First-principles data

With r2SCAN, we obtain for lead titanate (PbTiO3) (P2/c, no. 13) a cell volume per atom of 17.1 Å³/atom. In the lab, PbTiO3 (P4mm) shows a volume of 12.63 Å³/atom (diffraction).